Simulation summary

orthorhombic Al₂B₄N₃Sb₃ (space group No. 38) / rev-vdW-DF2 (remark: doubtful: it relaxed to a cell whose proportions differ from the given one's by over 8%) / V/N 16.1 A^3/atom
rhombohedral AlGaO₃ (space group No. 161), (112̄0) in-plane biaxial strain of +2% / MACE-MPA-0 (machine-learned potential) / V/N 9.6 A^3/atom
In2AlPSb2 (space group Cm) / DFT-PBE / unit cell dimension a 14.61 angstrom / length of lattice vector b 4.404 angstrom / c 12.49 angstrom / ρ 4.831 g/cc / average distance from each atom to its closest neighbor 2.646 angstrom / lattice angle β of the conventional cell 114.7 degrees
Pb2SnTi3O9 (space group P4/mmm) / DFT-PBEsol / V/N 12.0 A^3/atom
Co2PtNi9 (space group P4/mmm) / DFT-PBEsol / density of states within about 0.4 eV of the Fermi energy 1.403 states/eV per atom / near-EF spin polarization -63.28 % / maximum atom-resolved spin moment 1.730 μB
Mo2Nb2CN3 (space group I4/mmm), at 10 GPa / DFT-r2SCAN / unit cell dimension a 4.326 angstrom / c 8.749 angstrom / ρ 8.757 g/cc / average distance from each atom to its closest neighbor 2.154 angstrom
Ti2SeS (space group Pmm2), +3.6% biaxial strain in the (010) plane, other dimensions held / DFT (LDA) / average distance from each atom to its closest neighbor 2.529 angstrom / d_min(S–first shell) 2.508 angstrom / d_max from S to its first coordination shell 2.517 angstrom
hexagonal WMo₃Se₂Te₆ (space group No. 187), strained +3.38% in shear between [112̄0] and [11̄00] / rev-vdW-DF2 / calculated direct gap Eg,dir 0.591 eV
orthorhombic HfSiC₂ (space group No. 25) / DFT-r2SCAN / density of states within about 0.2 eV of the Fermi energy 0.343 states/eV per atom / average electron speed at the Fermi level 6.227 10⁵ m/s
NaMgAs (space group P4/nmm), -1.5% uniaxial strain along [100] / PET-OMat-S+D3(BJ) (machine-learned potential) / V/N 21.8 A^3/atom [expt.: unstrained NaMgAs (P4/nmm): volume 23.26 Å³/atom (diffraction)]
tetragonal GeZr₃O₈ (space group No. 115) / MACE-MPA-0 (machine-learned potential) / ΔHf -2.93 eV atom⁻¹
trigonal GaIn₂BBi₄ (space group No. 156) / PET-OMat-S (machine-learned potential) / G_Hill 13.64 GPa / E_VRH 36.27 GPa / stiffness matrix element C11 48.88 GPa / stiffness matrix element C12 26.89 GPa / stiffness matrix element C13 25.10 GPa / stiffness matrix element C33 71.89 GPa
trigonal NbSSe (space group No. 164), ordered P3̄m1 structure with 15% unlike-atom pairs / DFT-PBE (remark: doubtful: it includes the strain energy of another functional's geometry) / ΔHf -0.97 eV atom⁻¹
rhombohedral Sb₂SSeTe (space group No. 160), (0001) in-plane biaxial strain of -1.5% / PBE+D3(BJ) / lowest q = 0 optical phonon frequency ν_opt (minus sign if imaginary) 49.39 cm-1
monoclinic H₂CdSnO₄ (space group No. 10), lattice fixed to that of H₂CdGeO₄ / DFT-PBEsol / average distance from each atom to its closest neighbor 1.410 angstrom / average of the 6 shortest interatomic distances from the Sn site 2.031 angstrom
hexagonal Ba₆AgIn (space group No. 187) / RPBE / density of states within about 0.2 eV of the Fermi energy 1.302 states/eV per atom
monoclinic Cd₃Se₃O₁₀ (space group No. 4), (010) in-plane biaxial strain of -1.5% / PBE0@PBE / calculated bandgap energy 5.70 eV [expt.: unstrained Cd3Se3O10 (P21): band gap 4.39 eV (298 K, UV-vis diffuse reflectance)]
monoclinic GeSiO₄ (space group No. 5), (001) in-plane biaxial strain of +0.8% / DFT-PBE / E(ε) − E(0) 0.457 meV per atom / mean in-plane stress (negative in compression) 0.566 GPa
cubic PbZrO₃ / DFT (LDA) / V/N 13.9 A^3/atom [expt.: PbZrO3 (Pbam): volume 14.27 Å³/atom (100 K, diffraction)]
Au2BaSnO4 (space group P-3m1), on the lattice of Au2PbSnO4 / DFT-PBE / average distance from each atom to its closest neighbor 2.066 angstrom / average of the 6 shortest interatomic distances from the Ba site 2.545 angstrom
GeInSbTe4 (space group I-4m2) / PET-OMat-S (machine-learned potential) / ΔHf -0.07 eV atom⁻¹
FeSi-type RhSn / DFT (LDA) (remark: doubtful) / density of states within about 0.2 eV of the Fermi energy 0.233 states/eV per atom
rhombohedral CdCl₂ (space group No. 166), (0001) in-plane biaxial strain of -0.75% / r2SCAN+D3(BJ) / perpendicular strain ε⊥ along the (0001) normal 0.748 %
hexagonal SnVS₄ (space group No. 187) / DFT (LDA) (remark: doubtful: it includes the strain energy of another functional's geometry) / ΔHf -0.62 eV atom⁻¹
hexagonal TiZrN₂ (space group No. 187), lattice fixed to that of HfZrN₂ / DFT-PBEsol / calculated bandgap energy 0.00 eV
tetragonal BaMnPb₂ (space group No. 139) / MACE-MPA-0 (machine-learned potential) / ΔHf -0.06 eV atom⁻¹
Hf2Au3Ga3 (space group Amm2), -1.6% uniaxial strain along [001] / DFT-PBEsol / d_max from Ga to its first coordination shell 3.188 angstrom / mean lateral strain ε_lat 0.657 %
orthorhombic Sc₂HfO₅ (space group No. 36) / DFT-PBEsol / CBM effective mass 1.69 mₑ
orthorhombic Ta₅MoC₃N₃ (space group No. 44) / PET-OMat-S (machine-learned potential) (remark: without LO-TO splitting) / maximum zone-center phonon frequency (no LO-TO splitting) 755 cm-1
rhombohedral Ti₂ScBiO₆ (space group No. 146) / SevenNet-0 (machine-learned potential) (remark: doubtful: it relaxed to a cell whose proportions differ from the given one's by over 8%) / lowest q = 0 optical phonon frequency ν_opt (minus sign if imaginary) 79.58 cm-1
orthorhombic WNbO₄ (space group No. 65), (001) in-plane biaxial strain of +4.5% / rev-vdW-DF2 / density of states within about 0.2 eV of the Fermi energy 0.512 states/eV per atom / E(ε) − E(0) 72.81 meV per atom / mean in-plane stress (negative in compression) 21.52 GPa
cubic ScHfCo₄ (space group No. 216) / WC / density of states within about 0.2 eV of the Fermi energy 1.103 states/eV per atom